According to HSE06 hybrid DFT, U(HPO<sub>3</sub>)<sub>2</sub> (uranium(IV) phosphite) in P-3m1, no. 164 has a calculated monolayer band gap of 3.45 eV.
According to r²SCAN+U, the (01-12) surface of delafossite CoPdO2 in R-3m (ending in O over CoPd) has a work function Φ of 4.98 eV. Experimentally, CoPdO2 (R-3m) has a work function of 7.8 eV (single crystal, (0001) face, scanning tunnelling microscopy).
According to r²SCAN+rVV10, a neutral Pt-site vacancy in Pt<sub>2</sub>Te<sub>3</sub> in R-3m, no. 166 (6c site (0, 0, 0.15), under Pt-rich conditions) has a formation energy before relaxation of 2.42 eV and a change in total magnetization of 0.0 Bohr magnetons.
According to r²SCAN with HSE06 band edges, a Zn-site vacancy in double perovskite La<sub>2</sub>ZnPtO<sub>6</sub> (remark: further charges may be stable) has an E(2−/−) - E<sub>VBM</sub> of 0.58 eV and an E<sub>CBM</sub> - E(2−/−) of 2.77 eV.
At the HSE06 hybrid DFT level, Cu<sub>2</sub>SiSe<sub>3</sub>(010) surface in Cmc2<sub>1</sub>, no. 36 (outermost layer Cu<sub>2</sub>SiSe<sub>3</sub>, subsurface Cu<sub>2</sub>SiSe<sub>3</sub>, from the bulk band edges) shows a VBM depth below vacuum of 5.69 eV.
According to r²SCAN+rVV10, a self-trapped hole polaron in Cu<sub>2</sub>CdGeTe<sub>3</sub>S in Cm, no. 8 (remark: no self-trapped carrier was found) has a trapping energy E<sub>trap</sub> of 0.00 eV.
According to r2SCAN meta-GGA, HfTi<sub>2</sub>Pd<sub>4</sub>Sb<sub>4</sub>(101) surface in I-42m, no. 121 (outermost layer half a plane of Sb, subsurface Pd, from the bulk band edges) has a CBM depth below vacuum of 3.92 eV.
According to r2SCAN meta-GGA, the (001) surface of Ca2Au2InAl3 in Cm (ending in In over Al) has a work function Φ of 4.13 eV.
According to r2SCAN meta-GGA, a neutral Si vacancy in Si7C in P-43m (site 4e at 0.22 0.22 0.22, Si-rich) has a formation energy before relaxation of 3.45 eV.
At the r2SCAN meta-GGA level, beta-Zr<sub>2</sub>N<sub>2</sub>S shows a cell volume per atom of 14.6 Å³ per atom. As measured, Zr2N2S (P63/mmc) has a volume of 14.47 Å³/atom (diffraction).
At the r2SCAN meta-GGA level, BaMg<sub>3</sub>Ge<sub>2</sub>(100) surface in C2/m, no. 12 (outermost layer Mg, subsurface Ge and Ba) shows a work function Φ of 3.10 eV.
According to r2SCAN meta-GGA, a neutral Ge vacancy in Cr3Ge in Pm-3n (Ge-rich) (remark: ends as Cr on Ge's site beside a vacancy of Cr) has a ΔE<sub>f</sub> of 2.13 eV.
At the r²SCAN+rVV10 level, ordered GaSb<sub>0.25</sub>As<sub>0.75</sub> in P-43m, no. 215 shows a calculated band gap E<sub>g</sub> of 0.46 eV. Experimentally, GaSb0.25As0.75 (alloy, F-43m) has a band gap of 1.08 eV (film, 300 K, photoemission).
According to r²SCAN with HSE06 band edges, N at the S position in MgS (magnesium sulphide) in F-43m, no. 216 (remark: further charges may be stable) has a full width at half maximum of the emission band at room temperature for electron capture at charge 0 of 0.56 eV.
At the HSE06 hybrid DFT level, Be at the B position paired with Si at the As position in cubic boron monoarsenide shows a binding energy E<sub>b</sub> (positive means attraction) for E<sub>F</sub> at the VBM of 0.08 eV, a binding energy E<sub>b</sub> (positive means attraction) for E<sub>F</sub> at midgap of -1.11 eV, a binding energy E<sub>b</sub> (positive means attraction) for E<sub>F</sub> at the CBM of -1.20 eV and a binding energy E<sub>b</sub> (positive means attraction) for neutral defects of 0.08 eV.
At the r2SCAN meta-GGA level, a dilute solid solution of hafnium in Y<sub>8</sub>CoIn<sub>3</sub> in P6<sub>3</sub>mc, no. 186 (remark: it replaces Y; with a chemical potential of -0.16 eV for the replaced atom) shows an E<sub>sol</sub> relative to the pure solute element of 0.65 eV.